Q: What does PBE+D3(BJ) give for AsSbSe$_2$Te [R3m]?
A: The lattice parameter a is 3.987 Å, the c is 27.98 Å, the mass per unit volume is 6.235 g/cm³, the mean nearest-neighbor separation is 2.779 Å and the average layer-to-layer distance is 9.327 Å.

Q: What does TPSS give for the CsCNS (100) surface [Pnma] (8.2 Å thick film)?
A: The electron affinity χ is 1.11 eV.

Q: What does PBE give for AlIn$_2$GaO$_6$ [R3]?
A: The hole effective mass (harmonic mean over directions) is 1.759 m_e and the mixing energy relative to In$_3$GaO$_6$ and Al$_3$GaO$_6$ in the R3 structure is 27.62 meV/atom.

Q: What does PBEsol give for the point defect $\mathrm{N_{O}}$ (site 3 of 4) in ZnSiO$_3$ (zinc metasilicate) [Imm2] (1 of 30 replaced)?
A: The substitution energy is 4.26 eV.

Q: What does PBEsol give for L12 Fe3Pt [Pm-3m]?
A: The density of states within about 0.4 eV of the Fermi energy is 1.117 states/eV per atom, the near-E$_F$ spin polarization is -39.00 % and the maximum spin magnetic moment on a single atom is 2.658 μ_B.
In the lab, Fe3Pt (Pm-3m) shows an ordered moment of 2.7 μB (for Fe).

Task: estimate the PBE result for the (0001) surface of Rh2O3 [R-3c] (18.7 Å film).
Answer: surface energy per unit area 1.18 J m⁻²

Task: estimate the PET-OMat-S (machine-learned potential) result for a (110) slab of Fe (iron) [Fm$\bar{3}$m] (3.6 Å thick film).
Answer: surface energy per unit area 2.60 J m⁻²
In experiments on Fe (Im-3m), the mean surface energy is 2 J/m².

Q: What does PBEsol give for the CoNi$_2$Si$_6$ (100) surface [I4/mmm] (3.8 Å thick film)?
A: The surface energy per unit area is 1.66 J m⁻².

Q: What does PBEsol give for the (111) surface of Al2Ti [Fm-3m] (14.2 Å film) (remark: doubtful: the cells may differ in a second way, such as a distortion that only some of them made, so their differences needn't come from the stated change)?
A: The mean nearest-neighbor separation is 2.646 Å, the z$_{max}$ − z$_{min}$ of the slab's atomic positions is 10.98 Å and the min. internuclear distance is 2.629 Å.

Task: estimate the PBE result for the neutral point defect $\mathrm{Ir_{Mn}}$ in Mn$_3$Ir [P6$_3$/mmc] (periodic cell with 24 atoms).
Answer: mean outward relaxation of the nearest neighbours around the defect 0.034 Å and maximum displacement of a host atom from its unrelaxed position 0.058 Å

Q: What does LDA give for the point defect $\mathrm{S_{N}}$ (site 1 of 4) in GaAl$_3$N$_4$ [P3m1] (1 of 16 replaced)?
A: The lattice parameter a is 3.146 Å, the c is 10.19 Å, the mean distance between the dopant and its 4 nearest neighbours is 2.243 Å and the relative change in volume per atom is 4.351 %.

Task: estimate the PBE result for Si substituting for B in GaAlBAs3 [C2221] (1 in 4) (remark: doubtful).
Answer: substitution energy 0.27 eV